First-principles data

1. cesium hydride [Pm-3m]: r2SCAN+rVV10 computed band-gap energy 3.13 eV [experiment: CsH (Fm-3m): band gap 4.4 eV (at zero pressure)]
2. AgBrCl [I4/mmm]: hybrid DFT (HSE06) computed band-gap energy 1.93 eV
3. B1 thallous chloride: hybrid DFT (HSE06) computed band-gap energy 3.08 eV [experiment: TlCl (cubic, Pm-3m): band gap 3.2 eV]
4. Ac2PtO2 [I4/mmm]: hybrid DFT (HSE06) computed band-gap energy 1.68 eV
5. LiMgHg [I4mm]: DFT (r2SCAN) computed band-gap energy 0.00 eV
6. TlLuTe2 [R-3m]: hybrid DFT (HSE06) computed band-gap energy 0.96 eV
7. barium iodate [R3]: hybrid DFT (HSE06) computed band-gap energy 3.74 eV
8. Na3Ag3P2 [R-3m]: hybrid DFT (HSE06) computed band-gap energy 0.76 eV
9. WPoOCl6 [C2]: hybrid DFT (HSE06) computed band-gap energy 0.61 eV
10. Hg2SbBr [Pmma]: hybrid DFT (HSE06) computed band-gap energy 0.94 eV
11. trigonal yttrium oxide sulfide: rev-vdW-DF2 computed band-gap energy 2.95 eV [experiment: band gap 4.8 eV]
12. BaGaSiH [P-3m1]: hybrid DFT (HSE06) computed band-gap energy 0.30 eV